At the GGA-PBE level, Sn₃Si₅ [C2/c, monoclinic] (-2.4% uniaxial strain along [100]) shows a lattice parameter a of 8.162 Å, a b of 11.88 Å, a lattice parameter c of 9.309 Å, a volumetric mass density of 4.062 g/cm3, an avg. NN distance rNN of 2.446 Å and a d_min(Si–first shell) of 2.347 Å. According to r²SCAN, InGaS₂ [P6̄m2, hexagonal] has a calculated Eg^dir of 1.423 eV. According to HSE06@PBE, Ga₃PAs₂ [P3m1, trigonal] (at 2 GPa) has a calculated band gap of 1.32 eV. According to HSE06@PBE, layered lithium niobite (+1% biaxial strain in the (0001) plane) has a calculated band gap of 2.31 eV. According to GGA-PBE, TiMo₂NiSi₄ [Pm, monoclinic] has an E_form of -0.37 eV/atom. According to PBE0@PBE, a nanosheet of germanium monophosphide (GeP) has an ionisation energy of 6.34 eV. At the LDA level, Zr₂Ni [I4/mcm, tetragonal] (+2.4% biaxial strain in the (001) plane, other dimensions held) shows an avg. NN distance rNN of 2.684 Å, a d_min(Zr–first shell) of 2.753 Å and a maximum first-shell bond length around zirconium of 3.452 Å. According to GGA-PBE, GeSiO₄ [P2₁, monoclinic] (+2.25% shear strain between [001] and [010]) has a strain energy of 1.304 meV/atom and a σ_shear of 1.194 GPa. According to GFN1-xTB (tight binding), wurtzite SiGe (+3% biaxial strain in the (0001) plane) (remark: without LO-TO splitting) has a highest-frequency Γ mode without LO–TO splitting of 316 cm⁻¹. Measurements on Si0.5Ge0.5 (diamond-type random alloy, Fd-3m) find a highest zone-centre phonon of 490 cm⁻¹ (film, 300 K, Raman scattering). According to vdW-DF, KLaHf₂O₆ [P4/mmm, tetragonal] (remark: doubtful: it includes the strain energy of another functional's geometry) has an E_form of -3.49 eV/atom. At the WC level, FeNiB [Ima2, orthorhombic] (+3.6% biaxial strain in the (001) plane) shows a DOS within ~0.2 eV of EF of 0.754 states/eV per atom, a spin polarization ratio near the Fermi energy of -33.44 % and a largest atomic spin magnetic moment of 1.882 μB. At the GGA-PBE level, HfZrGe₂O₈ [I4̄, tetragonal] (-1% biaxial strain in the (001) plane) shows a strain perpendicular to the (001) plane of 0.908 %. At the PBE+D3(BJ) level, V3WS8 [Imm2] shows a cell volume per atom of 16.7 Å^3/atom. At the GGA-PBEsol level, InGaZnO4 [R3m] (+2% biaxial strain in the (0001) plane, other dimensions held) shows an average of the two in-plane principal stresses (tension taken as positive) of 7.025 GPa. According to GGA-PBEsol, a nanosheet of TaMoSe₄ has a DOS within ~0.2 eV of EF of 0.601 states/eV per atom. According to MACE-MPA-0 (machine-learned potential), Mo6CoSe8 [R-3] has an E_form of -0.38 eV/atom. At the GGA-PBEsol level, rock-salt lead monotelluride shows a lattice parameter a of 6.443 Å, a volumetric mass density of 8.314 g/cm3 and an avg. NN distance rNN of 3.222 Å. Experimentally, PbTe (Fm-3m) has a = 6.46 Å (single crystal, 300 K) and a density of 8.16 g/cm³ (given as specific gravity). At the PET-MAD-S 1.6 (machine-learned potential) level, Ba₂Ag₂PBi [P6̄m2, hexagonal] (-0.75% biaxial strain in the (11-20) plane) shows a strain energy of 0.928 meV/atom and an average of the two in-plane principal stresses (tension taken as positive) of -0.631 GPa. At the optB88-vdW level, WVC₂ [Pmm2, orthorhombic] (+3% biaxial strain in the (001) plane) shows a cell volume per atom of 10.4 Å^3/atom. According to PET-OMat-S (machine-learned potential), RuPt3GeSi3 [Pm] has an E_form of -0.61 eV/atom. At the PBE+D3(BJ) level, Sn3S5Se [P3m1] (-1% uniaxial strain along [11-20]) shows a CBM effective mass of 0.37 m_e. According to HSE06, a sheet of CrSe2 has a largest atomic spin magnetic moment of 3.069 μB. At the LDA level, AlBNAs [P6̄m2, hexagonal] (+0.5% biaxial strain in the (0001) plane) shows a CBM effective mass of 0.24 m_e. At the HSE06@PBE level, W₂MoO₉ [Cmmm, orthorhombic] (-1% biaxial strain in the (010) plane) shows a calculated band gap of 1.85 eV.